First-principles data

Compound; Symmetry; System; experimental value; Functional; Calculated band gap [eV]
MgZn4Al2; C2/m; -; -; HSE06; 0.0
Ruddlesden-Popper Ba2ZrO4; I4/mmm; at 6 GPa; -; HSE06; 4.6
ZnMoN2; P63/mmc; biaxially strained by +1% in the (0001) plane; -; r²SCAN; 0.5
Hf2CN4; P-3m1; -1% uniaxial strain along [0001]; -; MGGAC; 3.0
LuCuOTe; P4/nmm; -; -; HSE06; 2.1
Cd3SSe2; Cmc21; -; -; HSE06; 1.9
Cu2Ga2Se3S; C2; at 3 GPa; CuGaS0.5Se1.5 (alloy, I-42d) at ambient pressure: band gap 1.87 eV (experimental value quoted from Samanta); evGW0@r2SCAN; 1.3
B5N3PAs; Imm2; biaxially strained by +1.5% in the (100) plane; -; revTPSS; 0.3
Sr6Bi3IBr2; C2/m; biaxially strained by +1.5% in the (001) plane; -; optB88-vdW; 0.6
SnGe3S4; Pm; on the lattice of SnGe3Se4; Ge0.75Sn0.25S (Pnma): band gap 1.4 eV (nanostructure, diffuse reflectance); r2SCAN+rVV10; 1.5
ScAlN2; I41/amd; -1.5% biaxial strain in the (110) plane; -; HSE06; 2.0
HfPbO4; I41/a; -; -; PBEsol; 1.4
Sn3S2I2; C2/m; -; -; HSE06; 1.3
PbSnSSe; P2/m; biaxially strained by -1.6% in the (010) plane; -; HSEsol+SOC; 0.3
SrMgSe2; R3m; -; -; r²SCAN; 2.6
VSn2I6; C2/m; -; -; LC-ωPBE; 6.1
germanium carbide (GeC); R-3m; biaxially strained by -1.5% in the (10-10) plane; -; GFN1-xTB (tight binding); 1.5
magnesium telluride (MgTe); P-3m1; -; MgTe (phase not stated): band gap 3.49 eV; GW (G0W0 from PBE); 3.2
NaScTe2; R-3m; -; band gap 1.2 eV (powder, optical absorption); r²SCAN; 1.0
Nb2Ti2CN2; Imm2; -; -; r2SCAN+SOC; 0.0
BiIn2ScTe6; Cm; -; -; rVV10; 0.0
SnB2TiS6; R-3; biaxially strained by -0.5% in the (0001) plane; -; HSE06; 1.0
Al2NP; R3m; -; -; HSE06+D3(BJ); 0.3
L12 TiIr3; -; biaxially strained by +2% in the (001) plane; -; OFR2; 0.0